{"formula": "Na3MgYSe4", "sg": "P-43m", "xc": "HSE06@PBE", "computed Eg^dir [eV]": 3.203}
{"formula": "KBiHf2O6", "sg": "Amm2", "xc": "HSEsol", "computed Eg^dir [eV]": 5.194}
{"formula": "Ge5Pb4Zr", "sg": "I-4, no. 82", "xc": "HSE06 hybrid DFT", "computed Eg^dir [eV]": 0.596}
{"formula": "BaCa2F6", "sg": "P-3m1, no. 164", "case": "(0001)-plane biaxial strain: +0.8%", "xc": "DFT (PBEsol)", "computed Eg^dir [eV]": 6.734}
{"formula": "NaCl-type SSr", "case": "uniaxial [001] strain of +1%", "xc": "HSE03", "computed Eg^dir [eV]": 3.754, "expt.": "unstrained SSr (NaCl structure, Fm-3m): smallest direct gap = 4.83 eV (2 K, at X)"}
{"formula": "InGa3TeSe3", "sg": "P3m1", "case": "+2.4% shear strain between [1-100] and [11-20]", "xc": "HSE03", "computed Eg^dir [eV]": 0.807}
{"formula": "GaAl2Sb3", "sg": "P3m1", "xc": "WC", "computed Eg^dir [eV]": 0.450}
{"formula": "As2GeS2Te2", "sg": "R3m, no. 160", "case": "in the GeSb2S2Te2 lattice", "xc": "rVV10", "computed Eg^dir [eV]": 0.350}
{"formula": "Ba2Hf2O5S", "sg": "I4/mmm, no. 139", "xc": "HSE06@PBE", "computed Eg^dir [eV]": 3.457}
{"formula": "cubic SrTiO3", "sg": "Pm-3m", "case": "+0.5% uniaxial strain along [001]", "xc": "r2SCAN meta-GGA", "computed Eg^dir [eV]": 2.725, "expt.": "unstrained SrTiO3 (cubic perovskite, Pm-3m): smallest direct gap = 3.75 eV (Γ-Γ)"}
{"formula": "t-HfO2", "xc": "mBJ", "computed Eg^dir [eV]": 6.471, "expt.": "HfO2 (monoclinic, P21/c): smallest direct gap = 5.61 eV (powder, 300 K, diffuse reflectance)"}
{"formula": "Ga6Se7", "sg": "P21/m", "case": "at 8 GPa", "xc": "PBEsol0", "computed Eg^dir [eV]": 0.537}